{"compound": "Ba2HfZrO6", "space_group": "P4/mmm", "system": "uniaxial strain ε = -1% along [110]", "method": "GGA-PBEsol", "remark": "without LO-TO splitting", "highest phonon wavenumber at q = 0 (without LO–TO splitting) [cm-1]": 729}
{"compound": "manganese sulfide", "space_group": "P6_3/mmc", "method": "GGA-PBEsol", "max. atomic spin moment ms [μ_B]": 4.035, "expt.": "MnS (α, Fm-3m): ordered moment 5 μB (for Mn, low temperature, neutron diffraction)"}
{"compound": "Mo2Se3Te", "space_group": "P3m1", "system": "ε_biax = +1% in the (0001) plane", "method": "PBE+D3(BJ)", "mean atomic volume [Å³/atom]": 21.1}
{"compound": "ScAlN2", "space_group": "Pna2_1", "method": "GGA-PBEsol", "enthalpy of formation [eV/atom]": -1.62}
{"compound": "cubic cesium cadmium chloride", "space_group": "Pm-3m", "method": "GGA-PBE", "a-axis length [Å]": 5.325, "density ρ [g cm⁻³]": 3.868, "mean nearest-neighbour (NN) spacing [Å]": 2.883, "minimum first-shell coordination distance d_min of Cl [Å]": 2.662, "maximum distance from Cl to its first-shell neighbors [Å]": 2.662, "expt.": "a = 5.2 Å (diffraction); CsCdCl3 (P63/mmc): density 3.96 g/cm³ (single crystal, measured density)"}
{"compound": "Sr3ZnVO6", "space_group": "Cc", "method": "PBE+U", "max. atomic spin moment ms [μ_B]": 1.000}
{"compound": "K2MnPI", "space_group": "Ima2", "system": "ε_biax = +3% in the (100) plane", "method": "GGA-PBE", "remark": "not the ground state; doubtful: the gap is so narrow that the bands may be inverted", "hole effective mass (harmonic mean over directions) [m₀]": 2.351}
{"compound": "ScAlO3", "space_group": "R32", "system": "+2% uniaxial strain along [0001], other dimensions held", "method": "GGA-PBEsol", "remark": "doubtful", "hole effective mass (harmonic mean over directions) [m₀]": 1.742}
{"compound": "1T-titanium ditelluride", "method": "GGA-PBE", "mean density of states in a window of roughly ±0.2 eV centred on EF [states/eV per atom]": 0.487, "average band velocity magnitude at EF [10⁵ m/s]": 4.044, "directionally averaged bare plasma frequency [eV]": 2.981, "Drude ħω_p (ab-plane component) [eV]": 3.422, "orientation-averaged ρλ product [10⁻¹⁶ Ω m²]": 25.00, "ab-plane ρ × λ [10⁻¹⁶ Ω m²]": 19.05}
{"compound": "Pb3HfTi2O9", "space_group": "Cmmm", "method": "rSCAN", "remark": "doubtful: it includes the strain energy of another functional's geometry", "enthalpy of formation [eV/atom]": -2.66}
{"compound": "rock-salt tantalum carbide", "space_group": "Fm-3m", "method": "PET-MAD-S 1.6 (machine-learned potential)", "mean atomic volume [Å³/atom]": 11.1, "expt.": "volume 11.04 Å³/atom (diffraction)"}
{"compound": "Ba2ZrTiO6", "space_group": "P4mm", "method": "AM05", "calculated band gap [eV]": 2.37, "expt.": "Ba2ZrTiO6 (alloy, Pm-3m): band gap 3.3 eV (diffuse reflectance)"}
{"compound": "MgSnSTe", "space_group": "P4/mmm", "method": "GGA-PBE", "a-axis length [Å]": 4.135, "unit-cell edge length c [Å]": 6.101, "density ρ [g cm⁻³]": 4.819, "mean nearest-neighbour (NN) spacing [Å]": 2.924, "minimum first-shell coordination distance d_min of Mg [Å]": 2.924, "maximum distance from Mg to its first-shell neighbors [Å]": 3.050}
{"compound": "monoclinic lithium metaborate", "system": "ε_biax = -1.5% in the (001) plane", "method": "GGA-PBEsol", "remark": "doubtful", "hole effective mass (harmonic mean over directions) [m₀]": 2.006}
{"compound": "CaHgOS", "space_group": "P6_3mc", "system": "ε_biax = +0.8% in the (0001) plane", "method": "SevenNet-0 (machine-learned potential)", "lowest zone-centre optic mode frequency (negative when imaginary) [cm-1]": 27.81}
{"compound": "InGa2N3", "space_group": "P3m1", "system": "uniaxial [1-100] strain of +2.4%, laterally clamped", "method": "GGA-PBEsol", "calculated band gap [eV]": 0.31}